Simulation summary

DFT-r2SCAN gives SrNiPb2 (No. 63) a DOS near E_F (about ±0.2 eV) of 0.578 states/eV per atom.
Measurements on TaTe2 (C2/m) find a band gap of 0 eV (metallic, no gap). HSE06+D3(BJ) predicts that 2H-TaTe2 has a calculated band gap E_g of 0.00 eV.